zinc-blende BeSe (F-43m) by HSE06 → calculated band gap 3.5 eV [experimental value: band gap 4.2 eV]
ScZr3 intermetallic (Pmm2) by sX-LDA → calculated band gap 0.0 eV
CaRu2O6 (P-31m) by MGGAC → calculated band gap 0.0 eV
Se2Te4W3 (P-6m2), uniaxial [0001] strain of -2.4%, laterally clamped by HISS → calculated band gap 0.6 eV
SrLaPt2Ga2 intermetallic (P-3m1) by HSE06 → calculated band gap 0.0 eV
silver nickel silicide (AgNi2Si) (I4/mcm) by SCAN → calculated band gap 0.0 eV
barium yttrium copper germanide (BaYCu2Ge2) (P-3m1) by LDA → calculated band gap 0.0 eV
cubic perovskite SrFeO3 (Pm-3m), +1.5% biaxial strain in the (110) plane by LDA+SOC → calculated band gap 0.0 eV [experimental value: SrFeO3 (Pm-3m): band gap 0.0 eV (film, ellipsometry)]
gallium aluminum nitride (GaAl4N5) (I-4) by optPBE-vdW → calculated band gap 3.5 eV
face-centered tetragonal In, (100) plane strained biaxially by -1.5% by HSE06 → calculated band gap 0.0 eV [experimental value: unstrained In (I4/mmm): band gap 0 eV (a metal, no gap)]
AsSeY2 (Pmmn), constrained to the La2AsSe lattice by PBEsol → calculated band gap 0.0 eV
NbCoMo4 intermetallic (Cmmm), constrained to the NbWMo4 lattice by r2SCAN → calculated band gap 0.0 eV
SrMgPdSi2 (F222) by HSE06 → calculated band gap 0.0 eV
Ag4Au2NbS8Ta (P-4m2), (001) in-plane biaxial strain of -3%, no out-of-plane cell relaxation by HSE06 → calculated band gap 2.2 eV
orthorhombic Cu2S4SiZn, under an applied pressure of 2.5 GPa by HSE06 → calculated band gap 2.8 eV [experimental value: Cu2S4SiZn (orthorhombic, wurtzite-derived, Pmn21) at ambient pressure: band gap 3.04 eV]
cobalt nickel silicide (CoNi3Si8) (Pm-3m), uniaxially strained by -0.75% along [110] by HSE06 → calculated band gap 0.0 eV
SrMg2Bi2 (Fmmm) by PBEsol → calculated band gap 0.0 eV
silver oxide (Ag2O3) (Fdd2) by PBE0 → calculated band gap 2.4 eV
molybdenum indium carbide (Mo2InC) (P-6m2) by PBEsol+DMFT → calculated band gap 0.0 eV
RuCuZnSn intermetallic (F-43m) by HSEsol → calculated band gap 0.0 eV
ZrMoSe4 (P-6m2) by r2SCAN → calculated band gap 0.0 eV
indium chromium nickel oxide (In3Cr2NiO6) (C2/m) by HSE06 (remark: not the ground state) → calculated band gap 0.0 eV
Ga3AlPAs3 (Amm2), -0.75% biaxial strain in the (001) plane by DD-PBE0 → calculated band gap 1.5 eV
CaLa2Mg (P4/mmm), on the lattice of CaLa2Zn by mBEEF → calculated band gap 0.0 eV
calcium platinum gold nitride (Ca2PtAuN) (P4/mmm), constrained to the Ca2NiAuN lattice by r2SCAN → calculated band gap 0.0 eV
AsF6Tl (R-3), (11-20) in-plane biaxial strain of +3%, no out-of-plane cell relaxation by HSE06 → calculated band gap 6.4 eV
As4Ga7P2Sb (R3m) by HSE06 → calculated band gap 0.6 eV
α-CaF2 by TPSSh → calculated band gap 8.9 eV [experimental value: band gap 12.0 eV]
Hg7Se5Te2 (R3m) by HSEsol → calculated band gap 0.0 eV
CaGeO6Y2 (R-3) by PBEsol+SOC → calculated band gap 4.4 eV
beta-Bi2O3 by r2SCAN+SOC → calculated band gap 1.9 eV [experimental value: band gap 2.58 eV (β, tetragonal)]
cadmium zinc selenide (Cd2ZnSe3) (I-4m2), under an applied pressure of 6 GPa by r2SCAN0 → calculated band gap 2.9 eV [experimental value: Cd2ZnSe3 (alloy, P63mc) at ambient pressure: band gap 1.99 eV (295 K, photoluminescence)]